DFT results

| compound | symmetry | theory | remark | highest zone-center phonon [cm⁻¹] | experimental value |
|---|---|---|---|---|---|
| Ti₆CoLaSr₁₇Ge₂O₃₆ | I4mm, no. 107 | r²SCAN | without LO-TO splitting | 655 | - |
| Nb₃AlO₆ | P6₃22, no. 182 | HSE | without LO-TO splitting | 761 | - |
| w-boron nitride | P6₃mc, no. 186 | r²SCAN | without LO-TO splitting | 1146 | BN (hexagonal, AA' stacking, P63/mmc): highest zone-centre phonon 1366 cm⁻¹ (Raman spectroscopy) |
| LiGaB2O5 | Ima2 | r²SCAN | without LO-TO splitting | 1363 | - |